HfZr$_2$Nb$_2$N$_5$ (No. 160), (0001)-plane biaxial strain: +1.6%, cell clamped out of plane | GGA-PBE | calculated band gap 0.0 eV
GeSnS3Se (P3m1) | HSE | calculated band gap 0.8 eV
HfTi$_3$O$_8$ (No. 8), (010)-plane biaxial strain: +2.4%, cell clamped out of plane | GFN1-xTB (tight binding) | calculated band gap 1.9 eV
InAl$_3$P$_2$As$_2$ (No. 6) | HSE | calculated band gap 1.7 eV
zinc blende AlN | r²SCAN | calculated band gap 4.0 eV; vs experimental value: band gap 5.34 eV (zinc blende, indirect)
GaB5N6 (P-62m) | LDA | calculated band gap 3.7 eV
Hf$_2$SnSiO$_8$ (No. 2), (010) plane strained biaxially by +1% | HSE06@PBE | calculated band gap 4.8 eV
KAsCO (No. 160) | HSE06@PBE | calculated band gap 3.6 eV
CuGaAsBr (No. 24), [100], [010] shear strain component = +2.25% | LDA | calculated band gap 0.0 eV
GaAlPSb (No. 160), (10$\bar{1}$0)-plane biaxial strain: +3%, cell clamped out of plane | HSE | calculated band gap 0.7 eV
In$_4$GaP$_2$As$_3$ (No. 44), (100) plane strained biaxially by +1% | GGA-PBE | calculated band gap 0.0 eV
YPd3 (Pm-3m), on the lattice of YAl3 | GGA-PBEsol | calculated band gap 0.0 eV; vs experimental value: unstrained YPd3 (Pm-3m): band gap 0 eV (a metal, no gap)
YCo2Si2 (I4/mmm), on the lattice of YCo2Ge2 | RPBE | calculated band gap 0.0 eV
3R-MoSSe (No. 160), P = 2 GPa | GW (G0W0@PBE) | calculated band gap 0.9 eV; vs experimental value: MoSSe (Janus 1H monolayer, P3m1): optical gap 1.75 eV (monolayer, 77 K, photoluminescence)
α-ZrNCl | PBE0@PBE | calculated band gap 3.8 eV; vs experimental value: ZrNCl (R-3m): band gap 2.5 eV
InAs (No. 205) | HSE | calculated band gap 0.0 eV; vs experimental value: InAs (F-43m): band gap 0.35 eV (298 K)
Ga$_4$Te$_3$Se (No. 156) | PBE+D4 | calculated band gap 0.4 eV
Na2CO3 (C2/m) | HSE06@PBE | calculated band gap 5.7 eV
Ge$_6$SeTe$_5$ (No. 8), (001)-plane biaxial strain: +2%, cell clamped out of plane | HSE06@PBE | calculated band gap 0.7 eV
WMoO$_6$ (No. 35), P = 3 GPa | HSE06@PBE | calculated band gap 2.7 eV
MnS$_2$ (No. 58), [100] axis strained uniaxially by +0.75% | GGA-PBEsol | calculated band gap 0.0 eV; vs experimental value: unstrained MnS2 (Pa-3): band gap 2.0 eV (approximate value quoted from Zhou et al.)
Ga$_3$AlPAs$_3$ (No. 38), [010] axis strained uniaxially by -1.6% | HSE06@PBE | calculated band gap 1.4 eV
hexagonal NiSe, (11$\bar{2}$0) plane strained biaxially by +2% | vdW-DF-cx | calculated band gap 0.0 eV
SnSi$_3$ (No. 160) | HSE03 | calculated band gap 0.6 eV